## CsRb<sub>3</sub>Pd<sub>2</sub>H<sub>8</sub> (P-4, No. 81), at a pressure of 1 GPa
r²SCAN results
V/N: 20.6 Å3/atom

## LaPd (Pnma)
rVV10 results
V/N: 26.3 Å3/atom

## Pb<sub>2</sub>CdSnTe<sub>4</sub> (R3m, No. 160), uniaxial strain ε = -1.5% along [0001]
PET-OMat-S (machine-learned potential) results
V/N: 33.0 Å3/atom

## BaSiBr<sub>6</sub> (Fm-3m, No. 225)
HSE06 results
V/N: 43.5 Å3/atom

## UCo<sub>2</sub>Ni<sub>2</sub>In (P-4m2, No. 115)
r²SCAN+rVV10 results
V/N: 13.6 Å3/atom

## Pb<sub>3</sub>HgTe<sub>4</sub> (P4/mmm, No. 123), at a pressure of 2 GPa
GFN1-xTB (tight binding) results
V/N: 28.9 Å3/atom

## C<sub>18</sub>Br<sub>6</sub> (Fdd2, No. 43), at a pressure of 4.5 GPa
vdW-DF2 results
V/N: 16.8 Å3/atom
expt.: C18Br6 (Fdd2) at ambient pressure: volume 19.28 Å³/atom (150 K, diffraction)

## IrCo<sub>3</sub>Al<sub>4</sub> (P4/mmm, No. 123)
r²SCAN results
V/N: 11.8 Å3/atom

## Ru<sub>4</sub>NiAl<sub>5</sub> (C2/m, No. 12), uniaxial strain ε = +1.5% along [010]
PBEsol results
V/N: 13.0 Å3/atom

## Sr<sub>2</sub>Zn<sub>4</sub>Ga<sub>3</sub>Sn (P-4m2, No. 115), at a pressure of 6 GPa
PBEsol results
V/N: 18.9 Å3/atom

## W3MoCu2Co10 (P4/mmm), at 2.5 GPa
MACE-MPA-0 (machine-learned potential) results
V/N: 11.7 Å3/atom

## CaLaZn (I4mm, No. 107)
rMS-RPBEl results
V/N: 31.4 Å3/atom

## sodium monoxide (Na<sub>2</sub>O) (Fd-3m, No. 227), under biaxial strain of -1% in the (111) plane
PET-OMAD-S+D3(BJ) (machine-learned potential) results
V/N: 39.6 Å3/atom
expt.: unstrained Na2O (Fm-3m): volume 14.25 Å³/atom (diffraction)

## Ta<sub>8</sub>Si (I4/mmm, No. 139)
mBEEF results
V/N: 16.9 Å3/atom

## carbonyl sulphide (COS) (R3m, No. 160), at a pressure of 3 GPa
r²SCAN+D3(BJ) results
V/N: 16.8 Å3/atom

## B<sub>4</sub>BiAsSb<sub>2</sub> (Amm2, No. 38), under biaxial strain of -1.6% in the (001) plane
PBEsol results
V/N: 16.9 Å3/atom

## HfPdSb (P-62m, No. 189), under biaxial strain of -0.5% in the (0001) plane
r²SCAN results
V/N: 19.4 Å3/atom

## iridium monosilicide (IrSi) (P6<sub>3</sub>/mmc, No. 194)
optB88-vdW results
V/N: 15.5 Å3/atom
expt.: IrSi (Pnma): volume 13.99 Å³/atom (diffraction)

## MgBeSi<sub>2</sub>As<sub>4</sub> (I-4, No. 82), under biaxial strain of -3% in the (001) plane
MACE-MPA-0 (machine-learned potential) results
V/N: 21.2 Å3/atom

## HfCr<sub>4</sub>In<sub>3</sub> (P4/mmm, No. 123)
PET-OMat-S (machine-learned potential) results
V/N: 17.7 Å3/atom

## ZrPd2Co (P4/mmm)
MS2 results
V/N: 14.9 Å3/atom

## Cs<sub>2</sub>SnPbSe<sub>6</sub> (P1, No. 1), under biaxial strain of +1% in the (001) plane
HSE06 results
remark: doubtful: it relaxed to a cell whose proportions differ from the given one's by over 8%
V/N: 38.4 Å3/atom

## Hf<sub>5</sub>C<sub>4</sub>O (R-3m, No. 166)
PBEsol results
V/N: 12.2 Å3/atom

## Zr<sub>3</sub>SiN (Cmcm, No. 63)
HISS results
V/N: 16.3 Å3/atom

## sodium bismuth disulfide (NaBiS<sub>2</sub>) (Cm, No. 8)
HSE06 results
V/N: 24.6 Å3/atom

## Ni6SiGe (R-3m), +0.5% uniaxial strain along [0001]
PBEsol results
V/N: 10.7 Å3/atom

## CuFeBr<sub>2</sub>I<sub>2</sub> (P1, No. 1)
PBEsol results
V/N: 31.3 Å3/atom

## LaPt<sub>2</sub>Ni (P4/mmm, No. 123)
r²SCAN results
V/N: 17.7 Å3/atom

## nickel tantalate (NiTa<sub>2</sub>O<sub>6</sub>) (P-42<sub>1</sub>m, No. 113)
r²SCAN results
V/N: 11.4 Å3/atom
expt.: NiTa2O6 (P42/mnm): volume 11.33 Å³/atom (diffraction)

## W<sub>3</sub>ReMn<sub>8</sub> (P3m1, No. 156)
r²SCAN results
V/N: 12.0 Å3/atom

## MoWPt6Ge8 (R3)
MACE-MPA-0 (machine-learned potential) results
V/N: 15.8 Å3/atom

## cadmium diarsenate (Cd<sub>2</sub>As<sub>2</sub>O<sub>7</sub>) (P-1, No. 2)
r²SCAN-L results
V/N: 14.0 Å3/atom
expt.: Cd2As2O7 (C2/m): volume 13.55 Å³/atom (293 K, diffraction)